Simulation summary

P in Pmna / r2SCAN+D3(BJ) (remark: doubtful: it relaxed to a cell whose proportions differ from the given one's by over 8%) / average volume per atom: 21 Å^3/atom [observed: P (Cmce): volume = 19.03 Å³/atom (293 K, diffraction)]
CuGeF4 in C2/c, at 3 GPa / optB86b-vdW (remark: doubtful: the gap is so narrow that the bands may be crossed or inverted) / calculated band-gap energy: 0.1 eV